| Crystal | Symmetry | System | experiment | Functional | Remark | V/N [Å3/atom] |
|---|---|---|---|---|---|---|
| NbCo2Al | P4/mmm | - | - | PBE | - | 12.9 |
| cubic boron arsenide | F-43m | -0.75% uniaxial strain along [110] | unstrained BAs (F-43m): volume = 13.63 Å³/atom (diffraction) | GFN1-xTB (tight binding) | - | 13.0 |
| antifluorite sodium sulfide | - | at 1.5 GPa | Na2S (Fm-3m) at ambient pressure: volume = 23.39 Å³/atom (diffraction) | PBE | - | 22.6 |
| GaAlP2 | P3m1 | -2% biaxial strain in the (0001) plane | - | r2SCAN | - | 19.9 |
| zinc-blende CdTe | F-43m | - | volume = 34.01 Å³/atom (diffraction) | PET-OMat-S (machine-learned potential) | - | 36.4 |
| c-boron phosphide | - | +1% uniaxial strain along [111] | unstrained BP (F-43m): volume = 11.68 Å³/atom (diffraction) | PET-OMAD-S (machine-learned potential) | - | 11.6 |
| ZnCSe3 | R-3c | - | - | PBEsol | - | 19.8 |
| copper indium telluride | I-42d | - | volume = 29.33 Å³/atom (diffraction) | PET-OMAD-S (machine-learned potential) | - | 29.7 |
| vanadium monoselenide | P63/mmc | - | volume = 16.59 Å³/atom (diffraction) | SevenNet-0 (machine-learned potential) | not the ground state | 17.7 |
| zinc-blende GaP | F-43m | - | volume = 20.24 Å³/atom (diffraction) | r2SCAN | - | 20.3 |
| AlB2-type niobium diboride | - | at 8 GPa | - | LDA | - | 8.7 |
| AlBP2 | P-4m2 | +1% uniaxial strain along [100] | - | PET-OMAD-S (machine-learned potential) | - | 15.8 |
| tetragonal yttrium phosphate | - | - | volume = 11.87 Å³/atom (diffraction) | PBEsol | - | 11.9 |
| hcp Mg | P63/mmc | - | volume = 23.79 Å³/atom (diffraction) | PBE+D3 | - | 22.0 |
| TiHfCO | P4/mmm | - | - | SevenNet-0 (machine-learned potential) | - | 11.2 |
| 3R-copper aluminum oxide | - | +1% biaxial strain in the (0001) plane | unstrained CuAlO2 (R-3m): volume = 10.04 Å³/atom (diffraction) | rigid-ion Morse (force field) | - | 10.0 |
| AlSb | F-43m | +1.5% biaxial strain in the (001) plane | unstrained AlSb (F-43m): volume = 28.86 Å³/atom (diffraction) | PET-OMat-S (machine-learned potential) | - | 30.7 |
| GaAlN2 | R3m | -1.6% biaxial strain in the (0001) plane | - | PET-MAD-S 1.6 (machine-learned potential) | - | 10.6 |
| wurtzite MgO | P63mc | - | MgO (Fm-3m): volume = 9.28 Å³/atom (77 K, diffraction) | rigid-ion Morse (force field) | - | 12.1 |
| HInO2 | Pmn21 | - | volume = 9.80 Å³/atom (diffraction) | PBEsol | - | 9.8 |
| AlB2N2P | I-4m2 | - | - | PBEsol | - | 9.3 |
| rutile tin dioxide | - | - | volume = 11.91 Å³/atom (diffraction) | rigid-ion Morse (force field) | - | 12.0 |
| MgCaO2 | R-3m | - | - | LDA+U | - | 11.0 |
| TaAl | Pm-3m | - | - | WC | - | 16.5 |
| RuCoSi2 | P4/mmm | - | - | SCAN | - | 11.2 |
| cubic Laves phase SrIr2 | - | - | - | PBEsol | - | 18.6 |
| hexagonal diamond silicon | - | at 4 GPa | Si (Fd-3m) at ambient pressure: volume = 20.02 Å³/atom (300 K, diffraction) | EDIP (force field) | - | 19.2 |
| MgZnO2 | P4/mmm | - | - | PBEsol | - | 9.6 |
| LiScS2 | R-3m | +2.25% uniaxial strain along [1-100] | - | PET-MAD-S 1.6 (machine-learned potential) | - | 18.2 |
| alpha-tin | - | +2% uniaxial strain along [111] | unstrained Sn (Fd-3m): volume = 34.19 Å³/atom (diffraction) | GFN1-xTB (tight binding) | - | 34.7 |
| α-boron | - | - | volume = 7.32 Å³/atom (diffraction) | PET-OMAD-S (machine-learned potential) | - | 7.2 |
| β-cristobalite silica | I-42d | - | SiO2 (P3221): volume = 12.57 Å³/atom (diffraction) | non-SCC DFTB (tight binding) | - | 14.1 |